Calculated properties

MgNi2P [Pnma] | DFT-PBEsol | lattice constant a: 6.382 Å | lattice constant b: 6.279 Å | lattice constant c: 4.970 Å | density: 5.758 g/cm³ | mean distance to the nearest neighbour: 2.319 Å [experiment: a = 6.477, b = 6.364, c = 5.001 Å (Guinier X-ray powder diffraction, on the paper's own axes)]
cubic spinel CdCr2O4, spin-paired calculation | DFT-PBEsol | lattice constant a: 8.475 Å | density: 6.119 g/cm³ | mean distance to the nearest neighbour: 1.989 Å [experiment: CdCr2O4 (cubic, Fd-3m): density = 5.79 g/cm³ (290 K); CdCr2O4 (spinel, Fd-3m): a = 8.567 Å]
titanium aluminum selenide (Ti2AlSe4) [Fd-3m, #227], 9 GPa | DFT-PBEsol | lattice constant a: 10.25 Å | density: 5.415 g/cm³ | mean distance to the nearest neighbour: 2.362 Å | mean distance from the Se site to its first shell of neighbours: 2.301 Å
Hf3Co2Si3 [Cmcm] | DFT-PBE | lattice constant a: 3.825 Å | lattice constant b: 9.938 Å | lattice constant c: 12.80 Å
tungsten molybdenum oxide (W3MoO12) [P4, #75] | DFT-PBE | lattice constant a: 5.291 Å | density: 6.130 g/cm³ | mean distance to the nearest neighbour: 1.823 Å | shortest distance from Mo to its first shell of neighbours: 1.722 Å | longest distance from Mo to its first shell of neighbours: 1.905 Å
Zn2AsBr [R3m] | DFT (LDA) | lattice constant a: 4.050 Å | lattice constant c: 19.86 Å | density: 5.044 g/cm³ | mean distance to the nearest neighbour: 2.396 Å | shortest distance from Zn to its first shell of neighbours: 2.311 Å | longest distance from Zn to its first shell of neighbours: 2.343 Å
WZ AlAs | DFT-PBEsol | lattice constant a: 4.008 Å | lattice constant c: 6.588 Å | density: 3.692 g/cm³ | mean distance to the nearest neighbour: 2.457 Å | shortest distance from Al to its first shell of neighbours: 2.457 Å | longest distance from Al to its first shell of neighbours: 2.467 Å [experiment: AlAs (zincblende, F-43m): density = 3.7 g/cm³ (298 K)]
Pt-Ni-Cu-Al compound Pt2NiCuAl5 [P3m1, #156], -0.75% [0001] uniaxial strain | DFT-PBEsol | lattice constant a: 4.062 Å | lattice constant c: 10.18 Å | density: 7.391 g/cm³ | mean distance to the nearest neighbour: 2.459 Å | shortest distance from Ni to its first shell of neighbours: 2.383 Å | longest distance from Ni to its first shell of neighbours: 2.925 Å
O6Pb2SbV [Pmm2, #25], -0.5% [010] uniaxial strain | DFT-PBEsol | lattice constant a: 4.053 Å | lattice constant b: 7.942 Å | lattice constant c: 4.101 Å | density: 8.593 g/cm³ | mean distance to the nearest neighbour: 2.037 Å | shortest distance from O to its first shell of neighbours: 1.760 Å
hafnium zirconium niobium oxide (Hf2ZrNbO8) [Pmm2, #25] | DFT-PBEsol | lattice constant a: 3.556 Å | lattice constant b: 3.556 Å | lattice constant c: 10.19 Å | density: 8.623 g/cm³ | mean distance to the nearest neighbour: 2.057 Å | shortest distance from Zr to its first shell of neighbours: 2.070 Å
tungsten molybdenum silicide (WMo3Si8) [C2/m, #12], biaxially strained by -1.6% in the (001) plane | DFT-r2SCAN | lattice constant a: 8.313 Å | lattice constant b: 3.155 Å | lattice constant c: 12.46 Å | density: 7.377 g/cm³ | mean distance to the nearest neighbour: 2.558 Å | shortest distance from Si to its first shell of neighbours: 2.548 Å
Fe-Pt-Ni compound Fe2PtNi [Cmmm, #65] | DFT-PBE | lattice constant a: 5.204 Å | lattice constant b: 7.406 Å | lattice constant c: 2.654 Å | density: 11.87 g/cm³ | mean distance to the nearest neighbour: 2.602 Å